Calculated properties

gallium(II) selenide, isolated sheet by PBE -> mean in-plane stiffness (2D Young's modulus) 66.20 N/m
trigonal ordered GaP0.5Sb0.5 (P3m1, no. 156) by PBEsol -> lattice parameter a 4.069 Å, cell parameter along the c axis 6.740 Å, density 5.019 g/cm³, ⟨d_NN⟩ 2.435 Å
trigonal ordered Ge0.375Si0.625 (P3m1, no. 156) by PBE0 (remark: doubtful: the step to a band edge, which was taken from another method's bands, may not hold here) -> calculated minimum direct energy gap 1.636 eV
BN (F-43m) by GW (G₀W₀@PBE) -> calculated band-gap energy 6.03 eV; vs expt.: band gap = 6.4 eV (cubic)
TaSSe (P3m1) by LDA -> average DOS within approximately ±0.2 eV of the Fermi level 0.501 states/eV per atom, mean Fermi velocity ⟨v_F⟩ 5.311 10⁵ m/s
diamond (carbon), under uniaxial strain of -1% in the [110] direction by Tersoff (force field) -> cell volume per atom 5.6 Å^3/atom; vs expt.: unstrained C (Fd-3m): volume = 5.67 Å³/atom (293 K, diffraction)
tetragonal ZIS (I-4, no. 82) by PBEsol -> orientationally averaged effective hole mass (harmonic average) 0.382 m0
MnFe2Ni9 (Cmmm), at 3 GPa by MEAM (force field) -> cell volume per atom 11.1 Å^3/atom
TiSnTaS6, sheet, +1.2% biaxial strain in its plane by PBEsol -> calculated band-gap energy 0.00 eV
SnSi5C4Ge2 (P3m1) by PET-MAD-S 1.6 (machine-learned potential) -> cell volume per atom 14.3 Å^3/atom
ordered Hf0.6Zr0.4S2, isolated sheet by RPBE -> ionization energy 6.40 eV
TaNbFe4In2 (R-3m), +1.2% biaxial strain in the (0001) plane by TPSS -> calculated band-gap energy 0.00 eV
hexagonal cesium titanium trichloride (P6_3/mmc, no. 194), (0001) in-plane biaxial strain of -1.5%, no out-of-plane cell relaxation by vdW-DF-cx (remark: doubtful: the k-mesh, or the interpolation on it, may be too coarse) -> net magnetic moment μ 0.23 Bohr magnetons per atom
tetragonal Mn2Fe3PtNi4 (P4mm, no. 99) by MACE-MPA-0 (machine-learned potential) (remark: without LO-TO splitting) -> top zone-centre optical mode 240 cm^-1
cubic stannous oxide (Fm-3m, no. 225) by PBEsol -> bulk elastic modulus 107 GPa; vs expt.: SnO (P4/nmm): bulk modulus = 35 GPa (powder, energy-dispersive X-ray diffraction under pressure)
rhombohedral ordered HgSe0.2Te0.8 (R3m, no. 160) by PET-OMAD-S (machine-learned potential) -> cell volume per atom 33.5 Å^3/atom
monoclinic InTeI (P2_1/c, no. 14), with the lattice vectors of AuTeI by PBE+D3(BJ) -> calculated minimum direct energy gap 0.974 eV
hexagonal titanium aluminide (P-6m2, no. 187), ε_biax = +2% in the (0001) plane by LDA -> cell volume per atom 16.1 Å^3/atom
In3GaP4 (P3m1) by GFN1-xTB (tight binding) -> cell volume per atom 25.3 Å^3/atom
Cu4Cl3Br (P3m1) by PBEsol -> cell volume per atom 19.3 Å^3/atom
monoclinic SnSi5Ge6 (C2, no. 5), ε_biax = +2% in the (010) plane by PBEsol -> maximum distance from Si to its first-shell neighbors 2.459 Å, out-of-plane strain normal to (010) -1.585 %
ordered Sn0.5Ge0.5S2, isolated sheet by PBEsol -> ionization energy 6.47 eV
tetragonal ordered HgCl0.5I0.5 (I4mm, no. 107) by LDA -> lowest optical phonon frequency at Γ (imaginary shown as negative) 24.68 cm^-1
tetragonal SrCa2F6 (I4/mmm, no. 139), under uniaxial strain of +3% in the [100] direction by PBEsol -> cell volume per atom 14.3 Å^3/atom
orthorhombic Sc2In3AlN6 (Amm2, no. 38), under uniaxial strain of +1.5% in the [010] direction by PET-MAD-S 1.6 (machine-learned potential) -> energy relative to the unstrained structure 1.934 meV atom⁻¹, longitudinal stress in uniaxial tension (+) or compression (−) 3.427 GPa
tetragonal scandium niobate (P-4m2, no. 115) by r2SCAN -> calculated band-gap energy 2.28 eV; vs expt.: ScNbO4 (monoclinic wolframite-type, P2/c): band gap = 4.8 eV (powder, UV-vis diffuse reflectance)
SiO2 (P6222) by PBE -> calculated minimum direct energy gap 5.774 eV; vs expt.: SiO2 (P42/mnm): optical gap = 8.75 eV (single crystal, 290 K, optical absorption threshold)
Pb3ZrTi2O9 (Pm), +1.6% biaxial strain in the (010) plane by SevenNet-l3i5+D3(BJ) (machine-learned potential) -> energy relative to the unstrained structure 3.375 meV atom⁻¹, mean in-plane stress σ_∥ (positive = tensile) 2.384 GPa
orthorhombic ordered Sn0.5Ge0.5N (Ima2, no. 46), ε_biax = -0.75% in the (001) plane by GLLB-SC -> average electron effective mass 0.28 m0
rocksalt indium(III) nitride (Fm-3m, no. 225) by PET-OMAD-S (machine-learned potential) -> cell volume per atom 12.6 Å^3/atom; vs expt.: InN (P63mc): volume = 15.39 Å³/atom (diffraction)
indium monoselenide, isolated sheet, ε_biax = +1.2% in plane by PBE -> CBM depth below vacuum 4.64 eV
tetragonal Ga2InC2 (I4/mmm, no. 139) by PBE -> average DOS within approximately ±0.2 eV of the Fermi level 0.436 states/eV per atom